| compound | symmetry | system | measured | functional | ionization potential [eV] |
|---|---|---|---|---|---|
| ReN2H | R3m | (11-20) surface plane | - | r²SCAN+rVV10 | 5.16 |
| BaSi2B2O8 | Pnma | (100) surface | - | r2SCAN | 6.90 |
| orthorhombic MgSiN2 | Pna21 | (100) surface | - | r2SCAN | 4.91 |
| Y3Al3Mo2O12 | Ia-3d | (110) surface plane | - | r²SCAN+U | 4.42 |
| SrBi2O4 | C2/m | (100) surface plane | - | r2SCAN | 4.88 |
| Ba2CeO4 | Pbam | (111) surface plane | - | r2SCAN | 3.79 |
| WS2 | P-62c | (0001) surface plane | WS2 (R3m): ionisation energy = 5.74 eV (film, 1 layer) | r²SCAN+D4 | 5.60 |
| AgCu3I4 | Pmn2_1 | (230) surface plane | - | r2SCAN | 5.13 |
| RbFeSe2 | C2/c | (010) surface plane | - | r²SCAN+rVV10 | 4.38 |
| Zn3BN3 | P6_3/mmc | (10-10) surface plane | - | r2SCAN | 4.30 |
| rock-salt SrTe | Fm-3m | (100) surface | - | r²SCAN+rVV10 | 4.73 |
| SrZr4N6 | Cmcm | (130) surface plane | - | r2SCAN | 3.65 |